Calculated properties

compound	space group	case	experiment	theory	remark	result
FePd8Cu2	C2/m, no. 12	-	-	PBEsol	-	DOS within ~0.4 eV of E_F 1.002 states/eV per atom; near-E_F spin polarization -17.29 %; shear modulus (VRH average) 64.58 GPa; VRH-averaged elastic modulus E 174.5 GPa; maximum local spin moment 3.348 μB; ν_VRH 0.351
CuAuSn	I4/mmm	+1% biaxial strain in the (001) plane	-	r²SCAN	-	(001) out-of-plane strain -1.157 %
gamma-MoC	-	-	density = 8.774 g/cm³ (WC type, 298 K, theoretical, from lattice constants), a = 2.898, c = 2.809 Å (WC type, 298 K)	r²SCAN	-	volumetric mass density 8.671 g/cc; mean nearest-neighbour distance 2.193 Å; unit cell dimension a 2.911 Å; c-axis lattice parameter 2.818 Å; Mo-site bond length averaged over the 6 nearest neighbours 2.193 Å
Ti4CoSe8	C2/m, no. 12	-	-	r²SCAN	-	volume 20.4 Å3/atom
C6H2B2Cl2O4	P-1	at 2 GPa	-	rVV10	-	electron effective mass m* 1.48 mₑ
LiZnCdGaSe4	I-4, no. 82	+1.5% biaxial strain in the (110) plane	-	PBEsol	-	electron effective mass m* 0.14 mₑ
C10H12N2O8S2	P-1, no. 2	+1% biaxial strain in the (001) plane	unstrained C10H12N2O8S2 (P-1): volume = 10.53 Å³/atom (diffraction)	r²SCAN+D3(BJ)	-	volume 10.2 Å3/atom
NbAl3CN3	P3m1, no. 156	-	-	PBEsol	-	DOS within ~0.2 eV of E_F 0.246 states/eV per atom
ordered Mg0.4Hg0.6Te	I-4m2, no. 119	+1.6% biaxial strain in the (001) plane, other dimensions held	-	r²SCAN	-	directional harmonic mean hole mass ⟨1/m_h*⟩⁻¹ 0.168 mₑ; total energy per atom referenced to zero strain 4.512 meV/atom; average of the two in-plane principal stresses (tension taken as positive) 1.263 GPa
Ba2Ni4Zn3Ga	P-4m2	-	-	mBEEF	doubtful: it includes the strain energy of another functional's geometry	ΔE_f -0.13 eV/atom
alpha-CO	P2_13, no. 198	-	-	LDA	-	volume 17.0 Å3/atom
monoclinic AlNbO4	-	+0.75% uniaxial strain along [010]	-	HSE06	-	volume 11.7 Å3/atom
WOBr4	I4, no. 79	-1.5% biaxial strain in the (001) plane	-	r²SCAN+rVV10	-	volume 25.5 Å3/atom
Ca2Ir3Si	R-3m, no. 166	-	-	HSE06	-	DOS within ~0.2 eV of E_F 0.398 states/eV per atom
Lu3Zn4Si2	P-62m, no. 189	-	-	HSEsol+SOC	-	DOS within ~0.2 eV of E_F 0.276 states/eV per atom
Mn3Fe3Co2Pt2	P4mm, no. 99	-	-	PET-OMat-S (machine-learned potential)	-	minimum optical phonon frequency ω_min at the Γ point (imaginary modes negative) 57.12 cm^-1